DFT-r2SCAN gives Ca12V7TcO32 (P1, no. 1) a theoretical electronic band gap of 1.64 eV.
an optimally tuned hybrid with spin-orbit coupling gives Sr2La8SnSi5O26 (P1, no. 1) a theoretical electronic band gap of 6.10 eV.
DFT-HSE06 predicts that Gd2WO6 (C2/c, no. 15) has a theoretical electronic band gap of 4.11 eV.
GW (G0W0@r²SCAN) gives Cs3(SH)S (P21/c, no. 14) (start: r²SCAN) a theoretical electronic band gap of 3.66 eV.
DFT-HSE06 predicts that CuHg2AlTe4 (I-4, no. 82) has a theoretical electronic band gap of 1.01 eV.
DFT-HSE06 predicts that Tl2BaTe2 (R-3m, no. 166) has a theoretical electronic band gap of 1.78 eV.
an optimally tuned hybrid with spin-orbit coupling predicts that delafossite CuInO2 (R-3m, no. 166) has a theoretical electronic band gap of 2.26 eV.
DD-r²SCANH predicts that alpha-P4S3 (Pnma) has a theoretical electronic band gap of 4.01 eV.
DFT-HSE06 gives BaLaGa3O7 (Cmm2, no. 35) a theoretical electronic band gap of 5.09 eV.
DD-r²SCANH with spin-orbit coupling gives calcite-type GaBO3 (R-3c, no. 167) a theoretical electronic band gap of 7.86 eV.
DD-RSH-CAM with spin-orbit coupling predicts that Ba4PdO6 (R-3c) has a theoretical electronic band gap of 4.18 eV.
DFT-HSE06 predicts that AgAlSnSe4 (I-4, no. 82) has a theoretical electronic band gap of 1.98 eV. Experiment gives AgAlSnSe4 (tetragonal) a band gap of 1.85 eV.
r²SCANh predicts that Ca7MgTi16O40 (Fmm2, no. 42) has a theoretical electronic band gap of 4.51 eV.
DFT-HSE06 gives Cs6MgO4 (P63mc) a theoretical electronic band gap of 2.80 eV.
DFT-HSE06 predicts that AgIn5Te8 (C2, no. 5) has a theoretical electronic band gap of 0.89 eV. Experimentally, AgIn5Te8 (alloy, I-42m) has a band gap of 0.99 eV (UV-vis absorption).
r²SCANh predicts that Ti7SnNb8Sb8O48 (P1) has a theoretical electronic band gap of 3.33 eV.